DFT results

PET-OMat-S (machine-learned potential) run on ordered Mg0.5Cd0.5S0.5Se0.5 (space group R3m, No. 160), +2.4% strain along the [0001] axis, no transverse cell relaxation finished: lowest q = 0 optical phonon frequency ν_opt (minus sign if imaginary) = 50.12 cm-1
r²SCAN run on P, nanosheet, uniaxial strain of +1.6% parallel to the shortest primitive vector, no Poisson relaxation finished: theoretical smallest direct gap = 0.986 eV
LDA run on Ca2TiMnO6 (space group P4/mmm) (remark: not the ground state; doubtful: it includes the strain energy of another functional's geometry) finished: E_f = -3.14 eV atom⁻¹
HSE06 run on Hf2SSe3 (space group P3m1), +1.2% uniaxial strain along [11-20] finished: theoretical band gap Eg = 1.11 eV; vs measured: unstrained Hf2SSe3 (alloy, P-3m1): band gap 1.35 eV (300 K, optical absorption edge)
PBEsol run on ordered In0.4Ga0.6P (space group R3m, No. 160), under biaxial strain of -0.75% in the (0001) plane finished: unit-cell edge length a = 3.939 Å, c = 49.02 Å, calculated density = 4.490 g cm⁻³, ⟨dNN⟩ = 2.384 Å, minimum first-shell distance around In = 2.478 Å, longest In bond length in the first coordination shell = 2.539 Å
PET-MAD-S 1.6 (machine-learned potential) run on MgTe3 (space group P-421m, No. 113), under biaxial strain of -1% in the (001) plane finished: volume = 34.2 Å³ per atom
WC run on CaHgH3 (space group R3c) finished: electronic DOS in a window of about ±0.2 eV centered on the Fermi energy = 0.184 states/eV per atom
PBE run on AlWMoNi (space group F-43m, No. 216) finished: volume = 14.4 Å³ per atom
PBEsol run on Hf2ZrMoN4 (space group Pmm2, No. 25) finished: electronic DOS in a window of about ±0.2 eV centered on the Fermi energy = 0.354 states/eV per atom
PBEsol run on Fe3Ni4 (space group C2/m), -3% biaxial strain in the (100) plane finished: electronic DOS in a window of about ±0.2 eV centered on the Fermi energy = 0.981 states/eV per atom, spin polarization around the Fermi energy = -63.05 %, maximum atom-resolved spin moment = 2.592 Bohr magnetons
LDA run on CoFe (space group R-3m, No. 166) (remark: doubtful) finished: E_f = -0.02 eV atom⁻¹
WC run on In (space group I4/mmm), at 4 GPa (remark: doubtful: it relaxed to a cell whose proportions differ from the given one's by over 8%) finished: volume = 23.9 Å³ per atom; vs measured: In (I4/mmm) at ambient pressure: volume 25.49 Å³/atom (diffraction)